formula	space group	case	method	remark	result	measured
TiSi2-type titanium digermanide(001) surface	-	10.9 Å film	r2SCAN	-	avg. NN distance r<sub>NN</sub> 2.619 angstrom; vertical distance between the film's topmost and bottommost nuclei 9.032 angstrom; shortest nearest-neighbor distance 2.569 angstrom	-
rock-salt manganese(II) oxide(001) surface	Fm-3m	11.1 Å film	PBE	not the ground state	avg. NN distance r<sub>NN</sub> 2.221 angstrom; vertical distance between the film's topmost and bottommost nuclei 8.988 angstrom; shortest nearest-neighbor distance 2.217 angstrom	-
NiAs-type IrSn	P63/mmc	(10-10) surface, 13.8 Å film	PBEsol	-	work function 4.50 eV	-
W2Co2BP	Pmn21	-	PBEsol	-	near-Fermi-level density of states (DOS, window half-width ≈ 0.4 eV) 0.614 states/eV per atom	-
2H β-gallium selenide	-	2D form, 4 layers	HSE06	-	calculated lowest direct band-gap energy E<sub>dir</sub> 1.998 eV	bulk GaSe (P63/mmc): smallest direct gap = 1.97 eV (powder, diffuse reflectance)
Ni6MoSi6	P6/mmm	-	PBE	-	lattice constant a 4.877 angstrom; lattice parameter c 7.523 angstrom; crystallographic density D<sub>x</sub> 6.607 g/cm^3; avg. NN distance r<sub>NN</sub> 2.376 angstrom; shortest nearest-neighbor distance 2.347 angstrom	-
Cu2ScAlO4	P-3m1	-	PBEsol	-	lattice constant a 3.028 angstrom; lattice parameter c 11.41 angstrom	-
NiAs-type titanium monosulfide(10-10) surface	-	8.5 Å film	SevenNet-l3i5 (machine-learned potential)	-	surface energy per unit area 0.83 J m-2	-
ordered In<sub>0.5</sub>Ga<sub>0.5</sub>P(100) surface	Pmn2<sub>1</sub>	6.0 Å film	HSE06@PBE	-	ionization energy 5.72 eV	-
B2 potassium chloride	-	-	PBEsol	doubtful: it includes the strain energy of another functional's geometry	formation energy per atom -1.94 eV atom⁻¹	KCl (Fm-3m): formation enthalpy = -436 kJ/mol, or -2.26 eV/atom (standard enthalpy)
ZrNbN<sub>2</sub>(11-20) surface	P-6m2	9.2 Å film	LDA	-	calculated energy gap 0.00 eV	-
β-indium monoselenide	-	2D form, 1 layer	PBE+D3(BJ)	-	ionization energy 5.99 eV	-